Benchmark for Ca2Ru2O7 (Fd-3m)

### Lattice constant a
| source | value | notes |
|---|---|---|
| r2SCAN | 10.18 Å | calculated |
| experiment | 10.197 Å | cubic pyrochlore, single crystal, 300 K, single-crystal X-ray diffraction |